Calculated properties

As measured, unstrained Sr3Ru2O7 (body-centred tetragonal, n=2 Ruddlesden-Popper, I4/mmm) has a = 3.89, c = 20.732 Å (single crystal). Sr3Ru2O7 in I4/mmm (+2% biaxial strain in the (110) plane) was studied in r2SCAN, where its a-axis length equals 3.947 Å, its lattice constant c equals 20.70 Å, its volumetric mass density equals 5.943 g/cm3, its mean nearest-neighbour distance equals 2.139 Å, its smallest first-neighbour distance of strontium equals 2.523 Å and its longest Sr–neighbour distance in the first coordination sphere equals 2.850 Å.

Measurements on unstrained SnS2 (berndtite, P-3m1) find a density of 4.5 g/cm³ (synthetic). Within HSE06+D3, SnS2 in P21/c (-1% biaxial strain in the (100) plane) is found to have an a-axis length of 6.366 Å, a unit-cell edge length b of 8.742 Å, a lattice constant c of 6.330 Å, a volumetric mass density of 3.505 g/cm3, a mean nearest-neighbour distance of 2.396 Å and a smallest first-neighbour distance of tin of 2.389 Å.

ZrSnTe10 in Amm2, orthorhombic (under 4 GPa pressure) was studied in r2SCAN+rVV10, where its a-axis length equals 12.40 Å, its unit-cell edge length b equals 3.995 Å, its lattice constant c equals 14.67 Å, its volumetric mass density equals 6.787 g/cm3, its mean nearest-neighbour distance equals 2.946 Å and its smallest first-neighbour distance of tellurium equals 2.880 Å.

PtNi7 in P-6m2 was studied in PBEsol, where its a-axis length equals 5.003 Å, its lattice constant c equals 4.095 Å, its volumetric mass density equals 11.33 g/cm3 and its mean nearest-neighbour distance equals 2.475 Å.

FeS6F2 in P-1 (no spin) was studied in r2SCAN+rVV10, where its a-axis length equals 3.422 Å, its unit-cell edge length b equals 6.825 Å, its lattice constant c equals 6.819 Å, its volumetric mass density equals 3.145 g/cm3 and its mean nearest-neighbour distance equals 2.058 Å.

PbSn2ZnTe4 in P4mm, tetragonal (under 6 GPa pressure) was studied in r2SCAN, where its a-axis length equals 4.294 Å, its lattice constant c equals 12.08 Å, its volumetric mass density equals 7.609 g/cm3, its mean nearest-neighbour distance equals 2.930 Å, its smallest first-neighbour distance of tin equals 2.897 Å and its longest Sn–neighbour distance in the first coordination sphere equals 3.226 Å.

In experiments on unstrained Ag6GeSO8 (I41/amd), a = 7.149, c = 18.063 Å (diffraction). Ag6GeSO8 in I41/amd, tetragonal (-0.5% (001) biaxial strain) was studied in r2SCAN, where its a-axis length equals 6.944 Å, its lattice constant c equals 18.40 Å, its volumetric mass density equals 6.587 g/cm3, its mean nearest-neighbour distance equals 1.860 Å, its smallest first-neighbour distance of germanium equals 1.766 Å and its longest Ge–neighbour distance in the first coordination sphere equals 1.766 Å.

In the lab, TiSe (Pnma) shows a = 6.462, b = 3.494, c = 6.222 Å (diffraction, on the paper's own axes). TiSe in Pnma (+1.6% uniaxial strain along [001]) was studied in r2SCAN, where its a-axis length equals 6.419 Å, its unit-cell edge length b equals 3.476 Å, its lattice constant c equals 6.338 Å, its volumetric mass density equals 5.958 g/cm3, its mean nearest-neighbour distance equals 2.536 Å and its smallest first-neighbour distance of selenium equals 2.536 Å.

Within rVV10, CH4N2O in P21212, orthorhombic (under 0.5 GPa pressure) (remark: doubtful) is found to have an a-axis length of 3.717 Å, a unit-cell edge length b of 7.167 Å and a volumetric change of -3.312 %.

AgAlSiTe2Se2 in C2, monoclinic (ordered C2 structure with 100% unlike-atom pairs) was studied in HSE06, where its a-axis length equals 8.447 Å, its unit-cell edge length b equals 10.73 Å, its lattice constant c equals 5.920 Å, its volumetric mass density equals 4.873 g/cm3 and its mean nearest-neighbour distance equals 2.440 Å.

NpSbTe in P4/nmm, tetragonal was studied in PBEsol, where its a-axis length equals 4.251 Å, its lattice constant c equals 8.788 Å, its volumetric mass density equals 10.17 g/cm3 and its mean nearest-neighbour distance equals 3.069 Å.

RuNi5 in Amm2, orthorhombic (+3.6% (010) biaxial strain) was studied in PBEsol, where its a-axis length equals 4.205 Å, its unit-cell edge length b equals 2.438 Å, its lattice constant c equals 13.45 Å, its volumetric mass density equals 9.502 g/cm3, its mean nearest-neighbour distance equals 2.438 Å and its smallest first-neighbour distance of nickel equals 2.438 Å.

HfFeNi6 in P4/mmm (-1% uniaxial strain along [001]) was studied in PBEsol, where its a-axis length equals 5.118 Å, its lattice constant c equals 3.517 Å, its volumetric mass density equals 10.57 g/cm3, its mean nearest-neighbour distance equals 2.480 Å, its smallest first-neighbour distance of hafnium equals 2.559 Å and its longest Hf–neighbour distance in the first coordination sphere equals 2.583 Å.

lithium niobate-type zinc metagermanate (-0.8% (11-20) biaxial strain) was studied in r2SCAN, where its a-axis length equals 5.003 Å, its lattice constant c equals 12.96 Å, its volumetric mass density equals 6.551 g/cm3, its mean nearest-neighbour distance equals 1.890 Å, its smallest first-neighbour distance of oxygen equals 1.867 Å and its longest O–neighbour distance in the first coordination sphere equals 1.978 Å.

Ta2Sn2S7Se in P3m1, trigonal was studied in r2SCAN+D3(BJ), where its a-axis length equals 3.531 Å, its lattice constant c equals 23.92 Å, its volumetric mass density equals 5.803 g/cm3, its mean nearest-neighbour distance equals 2.524 Å, its smallest first-neighbour distance of tantalum equals 2.487 Å and its longest Ta–neighbour distance in the first coordination sphere equals 2.608 Å.

Within r2SCAN, Ba4O3 in R-3m (at 4 GPa) is found to have an a-axis length of 3.847 Å, a lattice constant c of 39.62 Å, a volumetric mass density of 5.859 g/cm3, a mean nearest-neighbour distance of 2.637 Å, a smallest first-neighbour distance of barium of 2.588 Å and a longest Ba–neighbour distance in the first coordination sphere of 2.817 Å.

HfZrO4 in I41/amd was studied in r2SCAN, where its a-axis length equals 5.063 Å, its lattice constant c equals 10.12 Å, its volumetric mass density equals 8.541 g/cm3, its mean nearest-neighbour distance equals 2.187 Å and its minimum nearest-neighbour distance for Zr equals 2.200 Å.

CoNiSi2 in P21, monoclinic was studied in r2SCAN, where its a-axis length equals 4.411 Å, its unit-cell edge length b equals 4.416 Å, its lattice constant c equals 4.419 Å, its volumetric mass density equals 6.706 g/cm3, its mean nearest-neighbour distance equals 2.312 Å and its conventional unit-cell parameter β equals 90.25 °.

In experiments on Ag3AsS4 (Pmn21), a = 7.801, b = 6.973, c = 6.567 Å (diffraction, on the paper's own axes). Ag3AsS4 in Pmn21 (+1% biaxial strain in the (100) plane) was studied in HSE06, where its a-axis length equals 7.821 Å, its unit-cell edge length b equals 7.060 Å, its lattice constant c equals 6.722 Å, its volumetric mass density equals 4.714 g/cm3, its mean nearest-neighbour distance equals 2.325 Å and its smallest first-neighbour distance of silver equals 2.553 Å.

Within r2SCAN, Mn6BGe2 in P-62m, hexagonal (+0.5% strain applied along the [11-20] axis) is found to have an a-axis length of 6.479 Å, a lattice constant c of 3.169 Å, a volumetric mass density of 6.985 g/cm3, a mean nearest-neighbour distance of 2.382 Å, a smallest first-neighbour distance of boron of 2.197 Å and a longest B–neighbour distance in the first coordination sphere of 2.197 Å.

Within PBEsol, Eu2BiSb2 in Immm, orthorhombic is found to have an a-axis length of 4.404 Å, a unit-cell edge length b of 7.678 Å, a lattice constant c of 8.780 Å, a volumetric mass density of 8.462 g/cm3, a mean nearest-neighbour distance of 3.183 Å and a smallest first-neighbour distance of europium of 3.293 Å.

AgF2H in R-3m, rhombohedral was studied in PBEsol, where its a-axis length equals 3.692 Å, its lattice constant c equals 14.04 Å, its volumetric mass density equals 4.412 g/cm3, its mean nearest-neighbour distance equals 1.470 Å, its smallest first-neighbour distance of fluorine equals 1.145 Å and its longest F–neighbour distance in the first coordination sphere equals 1.145 Å.

In the lab, NbCo2Al (Fm-3m) shows a = 5.935 Å (L2_1). Within r2SCAN, Heusler NbCo2Al is found to have an a-axis length of 5.930 Å, a volumetric mass density of 7.572 g/cm3 and a mean nearest-neighbour distance of 2.568 Å.

Within r2SCAN, NbWGe2Si2 in C2/m, monoclinic (-1.6% (001) biaxial strain) is found to have an a-axis length of 8.626 Å, a unit-cell edge length b of 3.246 Å, a lattice constant c of 6.668 Å, a volumetric mass density of 9.141 g/cm3, a mean nearest-neighbour distance of 2.643 Å and a smallest first-neighbour distance of niobium of 2.690 Å.

Within HSE06, AgGaSe2O8 in C2/m, monoclinic (+1.2% strain applied along the [001] axis) is found to have an a-axis length of 8.299 Å, a unit-cell edge length b of 5.390 Å, a lattice constant c of 7.685 Å, a volumetric mass density of 4.480 g/cm3, a mean nearest-neighbour distance of 1.717 Å and a smallest first-neighbour distance of gallium of 1.935 Å.

Within HSE06, TiRuAl2 in F-43m, cubic is found to have an a-axis length of 6.090 Å, a volumetric mass density of 5.967 g/cm3, a mean nearest-neighbour distance of 2.637 Å, a smallest first-neighbour distance of titanium of 2.637 Å and a longest Ti–neighbour distance in the first coordination sphere of 2.637 Å.

Co5Ni3 in Cmmm, orthorhombic was studied in r2SCAN, where its a-axis length equals 6.926 Å, its unit-cell edge length b equals 7.093 Å, its lattice constant c equals 3.462 Å, its volumetric mass density equals 9.192 g/cm3, its mean nearest-neighbour distance equals 2.443 Å and its smallest first-neighbour distance of nickel equals 2.428 Å.

HfZr3O8 in I-42m, tetragonal was studied in r2SCAN, where its a-axis length equals 5.081 Å, its lattice constant c equals 10.43 Å, its volumetric mass density equals 7.158 g/cm3, its mean nearest-neighbour distance equals 2.064 Å, its smallest first-neighbour distance of oxygen equals 2.048 Å and its longest O–neighbour distance in the first coordination sphere equals 2.086 Å.

Experiment gives RbVBr3 (P63/mmc) a = 7.408, c = 6.28 Å (diffraction). Within r2SCAN, RbVBr3 in P63/mmc, hexagonal is found to have an a-axis length of 7.453 Å, a lattice constant c of 6.451 Å, a volumetric mass density of 4.024 g/cm3 and a mean nearest-neighbour distance of 2.861 Å.

MnFe6Al5 in Cmmm, orthorhombic (-1% (001) biaxial strain) was studied in PBEsol, where its a-axis length equals 3.960 Å, its unit-cell edge length b equals 11.88 Å, its lattice constant c equals 5.707 Å, its volumetric mass density equals 6.496 g/cm3, its mean nearest-neighbour distance equals 2.420 Å and its smallest first-neighbour distance of manganese equals 2.412 Å.

HfRhP in Pnma (+3% biaxial strain in the (001) plane) was studied in r2SCAN, where its a-axis length equals 6.645 Å, its unit-cell edge length b equals 3.881 Å, its lattice constant c equals 7.223 Å, its volumetric mass density equals 11.14 g/cm3, its mean nearest-neighbour distance equals 2.495 Å and its smallest first-neighbour distance of rhodium equals 2.406 Å.

Hf2Sc4CuAu in Pmmm, orthorhombic was studied in r2SCAN, where its a-axis length equals 3.203 Å, its unit-cell edge length b equals 6.405 Å, its lattice constant c equals 8.095 Å, its volumetric mass density equals 7.973 g/cm3, its mean nearest-neighbour distance equals 2.950 Å and its smallest first-neighbour distance of gold equals 2.901 Å.